DFT results

| crystal | symmetry | case | lab value | method | remark | result |
|---|---|---|---|---|---|---|
| Pt4AuCu5 | P4/mmm | - | - | DFT-PBEsol | - | lattice parameter a 2.747 angstrom; lattice constant c 17.81 angstrom; density ρ 16.00 g/cm³; average nearest-neighbor distance ⟨dNN⟩ 2.627 angstrom |
| rhombohedral IrSc3O6 | R-3 | +0.5% biaxial strain in the (0001) plane | - | r2SCAN-L | - | theoretical energy gap 2.25 eV |
| Ca6Tl2O | Fm-3m | - | - | r2SCAN+D3(BJ)-ATM | - | DOS near EF (about ±0.2 eV) 1.000 states/eV per atom |
| monoclinic Sn2TaZrSe8 | P2/m | - | - | r2SCAN+D3(BJ) | - | E_f -0.80 eV/atom |
| monoclinic Ga2Al6P6BiSb | Cm | at 1 GPa | - | DFT-PBEsol | - | theoretical energy gap 0.00 eV |
| orthorhombic CdCu2SiS4 | Pmn2_1 | at 5 GPa | CdCu2SiS4 (Pmn21) at ambient pressure: band gap 2.52 eV (powder, UV/Vis/NIR diffuse reflectance) | HSE12 | - | theoretical minimum direct band gap 2.983 eV; median of the optical transition energies 7.495 eV |
| MnFe4Pt3Co4 | Pmmm | - | - | DFT-PBEsol | doubtful: it relaxed to a cell whose proportions differ from the given one's by over 8% | vL (polycrystal) 5.180 km/s; isotropic aggregate VS 2.775 km/s; Debye temperature derived from elastic moduli 400.6 K |
| monoclinic ZrCu2Sr2Se5 | C2/m | - | - | DFT-r2SCAN | - | lattice parameter a 13.60 angstrom; b 4.045 angstrom; lattice constant c 9.522 angstrom; density ρ 5.570 g/cm³; average nearest-neighbor distance ⟨dNN⟩ 2.572 angstrom; conventional-cell β 116.2 degrees |